Simulation summary

YHBrI in P6₃mc (uniaxial [0001] strain of +1%) was studied in r2SCAN+D3(BJ), where its calculated bandgap energy equals 3.52 eV. BiSb₃Si₂O₁₀ in P1 was studied in DFT (PBEsol), where its calculated bandgap energy equals 2.57 eV. BaCa2C3N6 in C2/m was studied in DFT (PBEsol), where its calculated bandgap energy equals 3.27 eV. AuCa₂O₂Br in R3̄m (-4.5% biaxial strain parallel to (0001)) was studied in DFT-LDA, where its calculated bandgap energy equals 2.86 eV. HfLuN in P6̄m2 (constrained to the ScHfN lattice) was studied in HSE06 hybrid DFT, where its calculated bandgap energy equals 0.00 eV. ZrLaSi₃ in P6₃/mmc was studied in HSE06 hybrid DFT, where its calculated bandgap energy equals 0.00 eV. PdPtMn₂ in P4/mmm was studied in r2SCAN+rVV10 (remark: not the ground state), where its calculated bandgap energy equals 0.00 eV. VSc₃O₄Br₄ in Fmm2 was studied in HSE06+D3(BJ), where its calculated bandgap energy equals 3.08 eV. Within HSE06 hybrid DFT, hexagonal diamond Si in P6₃/mmc ((0001) in-plane biaxial strain of +1.5%, no out-of-plane cell relaxation) is found to have a calculated bandgap energy of 1.00 eV. Experiment gives unstrained Si (4-layer polytype, P63/mmc) a band gap of 1.2 eV (optical transmission). W2SeS2Te in Cm (+1% uniaxial strain along [001], other dimensions held) was studied in r2SCAN meta-GGA, where its calculated bandgap energy equals 0.50 eV. Ga₃BN₃P in P3m1 was studied in r2SCANh, where its calculated bandgap energy equals 1.30 eV. Within HSE06 hybrid DFT, Li₅YF₈ in I4̄m2 (constrained to the LaLi₅F₈ lattice) (remark: doubtful: two programs disagree under PBEsol) is found to have a calculated bandgap energy of 9.35 eV. Within DFT-LDA, ordered AuIn₀.₅Al₁.₅ in P4̄m2 is found to have a calculated bandgap energy of 0.00 eV. kesterite SnZnAg₂Te₄ was studied in rev-vdW-DF2, where its calculated bandgap energy equals 0.00 eV. VGa in Cmcm (+1.5% biaxial strain in the (001) plane, other dimensions held) was studied in DFT-LDA, where its calculated bandgap energy equals 0.00 eV. Experiment gives unstrained VGa (phase not stated) a band gap of 0 eV (a metal, no gap). Within DD-RSH-CAM, fluorite CdF₂ in Fm3̄m is found to have a calculated bandgap energy of 8.21 eV. Experimentally, it has a band gap of 8.0 eV (approximate value).